Task: estimate the DFT (PBEsol) result for a neutral oxygen vacancy (site 1 of 4) in VP₂O₇ in P1, triclinic (supercell size: 40 atoms) (remark: doubtful: it relaxed to a cell whose proportions differ from the given one's by over 8%).
Answer: theoretical maximum bandgap in the neighbourhood of the Fermi energy 2.823 eV and theoretical energy gap between occupied and unoccupied states 0.815 eV

Q: What does r2SCAN meta-GGA give for CdZnO₂ in P4̄m2, tetragonal?
A: The theoretical maximum bandgap in the neighbourhood of the Fermi energy is 0.367 eV and the theoretical energy gap between occupied and unoccupied states is 0.367 eV.

Task: estimate the vdW-DF3-opt1 result for a neutral sulfur vacancy (next to 2 Ca and 4 Pb) in CaPb₄S₅ in I4/m, tetragonal (supercell size: 40 atoms) (remark: doubtful).
Answer: theoretical maximum bandgap in the neighbourhood of the Fermi energy 0.520 eV

Task: estimate the PBE0 result for Cd₅ZnSeTe₅ in Cm, monoclinic.
Answer: theoretical maximum bandgap in the neighbourhood of the Fermi energy 2.026 eV and theoretical energy gap between occupied and unoccupied states 2.026 eV

Task: estimate the r2SCAN meta-GGA result for Ba substituting for Fr in FrK2F3 in P-3m1 (1 in 9).
Answer: theoretical maximum bandgap in the neighbourhood of the Fermi energy 5.897 eV and theoretical energy gap between occupied and unoccupied states 0.000 eV

Task: estimate the LC-ωPBE result for a substitutional oxygen impurity at the sulfur site (next to 1 Ga, 1 Mg and 2 Sc) in MgScGaS₄ in Imma, orthorhombic (1 out of 16).
Answer: theoretical maximum bandgap in the neighbourhood of the Fermi energy 6.290 eV and theoretical energy gap between occupied and unoccupied states 6.290 eV

Task: estimate the revPBE0 result for a substitutional vanadium impurity at the cadmium site in rock salt cadmium sulphide in Fm3̄m, cubic (6.25% V substitution) (remark: doubtful).
Answer: theoretical maximum bandgap in the neighbourhood of the Fermi energy 1.579 eV
In the lab, undoped CdS (P63mc) shows a band gap of 2.42 eV.

Q: What does HISS give for a neutral iron self-interstitial in RaFeTeO₆ in P312, trigonal (supercell size: 27 atoms) (remark: doubtful: the run may have ended in a false, metastable or unconverged electronic or spin state)?
A: The theoretical maximum bandgap in the neighbourhood of the Fermi energy is 2.437 eV, the theoretical energy gap between occupied and unoccupied states is 0.000 eV, the net spin magnetic moment per cell is 12 Bohr magnetons and the maximum atom-resolved spin moment is 3.585 Bohr magnetons.